First-principles data

ordered Si$_{0.5}$Ge$_{0.5}$ (space group No. 24), In$_{Si}$ defect (site 2 of 2), on 1 of 16 sublattice sites | r2SCAN | substitution energy 0.94 eV
ZrSnSe4 (space group P2/m), sheet, 2 layers | PBE+D3(BJ) | cleavage energy E$_{cl}$ 0.41 J/m²
alpha-tin monoxide, sheet, 2-layer | PBEsol+D3 | VBM depth below vacuum 4.44 eV; vs lab value: SnO (P4/nmm): ionisation energy 4.65 eV (film, p-type, measured in air, photoelectron spectroscopy in air)
potassium thioantimonate (space group No. 217) | r2SCAN | V/N 29.1 Å³/atom; vs lab value: K3SbS4 (Cmc21): volume 29.12 Å³/atom (diffraction)
BiSbSeTe2 (space group P2/m) | rev-vdW-DF2 | formation energy from the elements -0.24 eV atom⁻¹
CdNa$_{2}$Se$_{4}$Sn (space group No. 12) | PBEsol | Hill shear modulus 22.43 GPa | Young's modulus (Voigt–Reuss–Hill average) 56.67 GPa
MoN$_{2}$Ta (space group No. 156), Nb$_{Mo}$ defect (site 2 of 2), on 1 of 8 sublattice sites | PBE (remark: doubtful: it includes the strain energy of another functional's geometry) | substitution energy -1.40 eV
zircon-type yttrium orthovanadate, (110) slab, film thickness 10.1 Å | PBEsol | VBM depth below vacuum 7.57 eV
In2NP (space group P3m1) | PW91 | V/N 21.4 Å³/atom
ordered HfSe$_{1.5}$S$_{0.5}$, sheet | PBE | electron affinity (EA) 5.03 eV
Cd$_{2}$Mg$_{2}$S$_{3}$Se (space group No. 25), Bi$_{Mg}$ defect (next to 4 S), x_Bi = 25% | HSE06 (remark: doubtful) | computed largest spacing between adjacent energy levels near the Fermi level 0.506 eV | net spin magnetic moment per cell 0.998 Bohr magnetons
ordered Cd$_{0.5}$Zn$_{0.5}$Cl$_{2}$ (space group No. 12) | PBE+D3(BJ) | cell parameter a 15.78 angstrom | b 3.692 angstrom | c 11.93 angstrom | density 3.826 g/cm3 | average nearest-neighbor distance 2.513 angstrom | β (conventional cell) 127.0 °